DFT results

Calculations on NaTlSb2Se4 [C2/m] (-1% uniaxial strain along [001]) with DFT-PBEsol yield a volume of 26.5 Å^3/atom.
When WSe2 (P63/mmc) is measured, the volume is 20.26 Å³/atom (diffraction). Calculations on 2H-WSe₂ with DFT (LDA) yield a volume of 19.5 Å^3/atom.